Computed values

Crystal, Symmetry, System, Method, Remark, Result, observed
Ba2TiRuO6, P4/mmm, "neutral point defect O_{i}, 30-atom cell", DFT-LDA, -, density of states within about 0.4 eV of the Fermi energy 0.379 states/eV per atom; M_tot per cell 0.003 Bohr magnetons; largest on-site spin moment 0.002 Bohr magnetons, -
Sr4Cu2Al3, C2/m, "(010) face, 6.0 Å film", PET-OMat-S (machine-learned potential), -, E_surf 0.56 J/m², -
MgCd2S3, P3m1, "point defect Bi_{S} (site 1 of 6), 1 in 18", DD-r2SCANH, -, calculated energy of the lowest unoccupied state relative to the highest occupied state 0.000 eV; M_tot per cell 1 Bohr magnetons; largest on-site spin moment 0.358 Bohr magnetons, -
Cu2HgSnS2Te2, Fmm2, -, GGA-PBEsol, -, density of states within about 0.4 eV of the Fermi energy 0.184 states/eV per atom, -
SrRh2Zn2, I4/mmm, "(100) surface, 6.4 Å film", GGA-PBEsol, -, E_vac − E_F 4.08 eV, -
Hf3SnSe6Te2, -, "point defect Br_{Te} (next to 3 Hf) in a sheet, 1 in 6", GGA-PBEsol, doubtful, E_vac − E_F 5.32 eV, -
Mg6RhBi2, P-62m, "(10-10) face, 14.0 Å film", r²SCAN, -, density of states within about 0.2 eV of the Fermi energy 0.198 states/eV per atom, -
NiCo2Se4, I4_1/amd, "point defect S_{Se}, 1 in 16", GGA-PBEsol, -, substitution energy E_sub -0.31 eV, -
beta-Sr2GeN2, -, -, GGA-PBEsol, -, average volume per atom 18.3 Å³ per atom, Sr2GeN2 (P42/mbc): volume 18.74 Å³/atom (diffraction)
CaZrO3, Cmcm, "(010) face, 15.5 Å film", r²SCAN, -, calculated electronic band gap 2.15 eV, -
Rb4GeO4, P-1, -, GGA-PBEsol, -, hole effective mass (harmonic mean over directions) 4.111 m_e, -
AlSn4, Ccce, -, HSE, doubtful: it includes the strain energy of another functional's geometry, formation energy from the elements 0.17 eV atom⁻¹, -
YCuIn, P-62m, -, PET-OMat-S (machine-learned potential), -, formation energy from the elements -0.44 eV atom⁻¹, -
LaPdGa2Al4, P4/mmm, "point defect Cu_{Pd}, 1 in 4", r²SCAN, -, unit-cell parameter a 4.288 Å; unit-cell edge length c 8.149 Å; average distance from the impurity site to the 8 nearest atoms 2.528 Å; volume change per atom -0.564 %, -
CaAuAgIn, F-43m, -, PET-OMAD-S (machine-learned potential), without LO-TO splitting, highest Γ-point phonon frequency 206 1/cm, -
Pd2AsTe, P-6m2, "(11-20) surface, 4.0 Å film", GGA-PBEsol, -, E_surf 0.52 J/m², -
Ga6P2As3Sb, Pmm2, -, optB88-vdW, doubtful: the gap is so narrow that the bands may be crossed or inverted, calculated electronic band gap 0.14 eV, -
Al4InAs2Sb3, Cm, -, r²SCAN, -, average electron effective mass 0.11 m_e, -
BaPtIn5, P4/mmm, "neutral point defect Pt_{In} (3-fold site), 28-atom cell", HSE, -, density of states within about 0.4 eV of the Fermi energy 0.347 states/eV per atom, -
Sc2CoSiGe, C2/m, -, HSE12s, -, calculated electronic band gap 0.00 eV, -
ScPd5Zn4, P4/mmm, "(101) face, 9.3 Å film", HSE, -, E_vac − E_F 4.07 eV, -
KV3O8, P2_1/m, "point defect Ba_{K}, 1 in 4", r2SCAN0, -, M_tot per cell 1 Bohr magnetons; largest on-site spin moment 0.977 Bohr magnetons, -
Mg5Sc3, Cmmm, "point defect Lu_{Sc} (14-fold site), 1 in 12", DFT-LDA, doubtful: it includes the strain energy of another functional's geometry, substitution energy E_sub 0.08 eV, -
LaAu2GaSi, P4/nmm, "neutral point defect Ga_{La}, 40-atom cell, from the pure elements", OFR2, doubtful: it includes the strain energy of another functional's geometry, defect formation enthalpy ΔH_f 4.43 eV, -
Ba2NiF6, P-3m1, "(0001) surface, 9.0 Å film", HSE, -, E_surf 0.39 J/m², -
Sr4Te3Se5, P1, -, GGA-PBEsol, -, bulk modulus B_0 37 GPa, -
HfRhNi4, F-43m, "point defect Ag_{Rh}, 1 in 4", r²SCAN, -, density of states within about 0.4 eV of the Fermi energy 1.069 states/eV per atom, -
Bi2SO6, C2/c, "(001) face, 7.8 Å film", HSE, -, calculated electronic band gap 4.77 eV, -
La5Cu4Zn, P4/mmm, "(101) face, 14.1 Å film", r²SCAN, -, E_surf 1.02 J/m², -
Sr2PdGa10, I4/mmm, "(101) face, 12.9 Å film", vdW-DF2, -, calculated electronic band gap 0.00 eV, -
Ti5GaSi2, I4/mcm, "neutral point defect v_{Ga}, 32-atom cell", r²SCAN, -, density of states within about 0.4 eV of the Fermi energy 1.091 states/eV per atom, -
Ca5Mg3C16, Fmmm, -, GGA-PBEsol, -, average volume per atom 15.3 Å³ per atom, -